Simulation summary

crystal & space group & theory & remark & result & experiment \\
\hline
ZnTe & P3m1, No. 156 & Stillinger-Weber (force field) & - & cell volume per atom 28 A^3/atom & ZnTe (F-43m): volume = 28.22 Å³/atom (diffraction) \\
rock salt ScN & Fm3̄m, No. 225 & SOGGA & - & N(E) within ~0.2 eV of E_F 0.035 states/eV per atom & - \\
Ba2N2Cl & C2/c & PET-OMAD-S (machine-learned potential) & - & E_form -1.3 eV/atom & - \\
half-Heusler TiPtGe & F-43m & DFT-HSE06 & doubtful: it includes the strain energy of another functional's geometry & E_form -1.0 eV/atom & - \\